How well do first-principles methods describe Li2MgMn3O8 (P4332)?

Net moment. Calculations give 0.643 μB/atom with r2SCAN+U and 0.643 μB/atom with r2SCAN. Experiment gives 0.643 μB/atom (roughly, at 1.8 K, by magnetisation measurements, on a polycrystal).